| Formula | Symmetry | System | Functional | Remark | Result | experiment |
|---|---|---|---|---|---|---|
| Ba3Sc2HfO9 | P-3m1 | -1% biaxial strain in the (0001) plane | SevenNet-0 (machine-learned potential) | - | elastic strain energy 1.905 meV/atom; ⟨σ_∥⟩ (tension positive) -2.048 GPa | - |
| Zn4NiLu | F-43m, no. 216 | - | r²SCAN | - | calculated density 9.079 g cm⁻³; mean nearest-neighbor separation 2.653 angstrom; a-axis lattice constant 7.129 angstrom; average Ni-site bond length (16 nearest neighbors) 2.987 angstrom | - |
| AuSb3O6 | P2/m, no. 10 | - | GGA-PBEsol | - | a-axis lattice constant 4.003 angstrom; b lattice parameter 5.486 angstrom; c lattice constant 6.820 angstrom; calculated density 7.389 g cm⁻³; mean nearest-neighbor separation 2.090 angstrom; β angle of the conventional unit cell 98.95 ° | - |
| Mg2OS | I-42d | - | GGA-PBEsol | doubtful | harmonic mean of the directional hole effective masses 2.660 m_0 | - |
| AgLaSeSO8 | P3m1, no. 156 | (0001) biaxial strain, ε = -1.2% | HSE06 | - | computed band-gap energy 4.88 eV | - |
| delta-WN | P-6m2 | +1.5% uniaxial strain along [0001] | HSE06 | - | V/N 10.1 Å^3/atom | unstrained WN (P-6m2): volume 10.23 Å³/atom (diffraction) |
| C14N2H6SeS | P1 | at 3 GPa | rVV10 | - | V/N 9.9 Å^3/atom | - |
| ZnHf2C | P63/mmc, no. 194 | - | r²SCAN | - | formation energy from the elements -0.66 eV/atom | - |
| Al6ScMg | P4/mmm, no. 123 | (001) biaxial strain, ε = -1% | HSE06 | - | density of states within about 0.2 eV of the Fermi energy 0.272 states/eV per atom | - |
| NiIn2Co5 | R3m, no. 160 | - | r²SCAN | - | formation energy from the elements 0.37 eV/atom | - |
| Ga2AlB2As5 | Cm | Cm order with 50% unlike pairs | GGA-PBEsol | - | formation energy from the elements -0.08 eV/atom | - |
| AlInCaSe4 | I-4, no. 82 | +2% biaxial (100) strain at constant perpendicular cell length | SevenNet-l3i5+D3(BJ) (machine-learned potential) | - | elastic strain energy 3.995 meV/atom; ⟨σ_∥⟩ (tension positive) 1.081 GPa | - |
| CN6O | Pnma, no. 62 | (001) biaxial strain, ε = +1.5% | LDA | - | computed band-gap energy 3.45 eV | - |
| Pd2La | Fd-3m, no. 227 | - | TPSS | - | V/N 19.8 Å^3/atom | - |
| CuPtZr4 | I422, no. 97 | (100) biaxial strain, ε = -2% | EAM (force field) | - | elastic strain energy 3.062 meV/atom; ⟨σ_∥⟩ (tension positive) -1.294 GPa | - |
| monoclinic KO3Cl | P21/m, no. 11 | - | HSE06 | - | computed band-gap energy 7.13 eV | band gap 8.0 eV (reflection and photoemission yield spectra) |
| V5MgO12 | C2, no. 5 | - | r²SCAN | - | largest local magnetic moment (spin contribution) 1.733 μ_B | - |
| ZrAl2BaO6 | R32, no. 155 | using the BaAl2TiO6 cell parameters | G0W0+BSE | - | binding energy of the lowest Q = 0 exciton 0.528 eV; energy of the first bright exciton 4.310 eV; index of refraction at 589 nm (excitons included) 2.111 | - |
| NiRhPt | P3m1, no. 156 | - | N12 | - | V/N 13.4 Å^3/atom | - |
| Au2Mg2Ba | I4/mmm, no. 139 | +1.5% [001] uniaxial strain | HSE03 | - | density of states within about 0.2 eV of the Fermi energy 0.395 states/eV per atom | - |
| Pd3PtMg2 | Cmmm, no. 65 | (001) biaxial strain, ε = +0.75% | HSE06 | - | density of states within about 0.2 eV of the Fermi energy 0.283 states/eV per atom; elastic strain energy 0.276 meV/atom; ⟨σ_∥⟩ (tension positive) 0.520 GPa | - |
| TaNbAl6 | P4/mmm | - | GGA-PBEsol | - | density of states within about 0.4 eV of the Fermi energy 0.172 states/eV per atom | - |
| KNaSr2Cl6 | R3 | -0.8% biaxial strain in the (10-10) plane | LC-ωPBE | - | computed band-gap energy 12.03 eV | - |
| CV2 | P-3m1, no. 164 | - | rMS-RPBEl | - | density of states within about 0.2 eV of the Fermi energy 0.432 states/eV per atom; ⟨v_F⟩ 2.319 10⁵ m/s | - |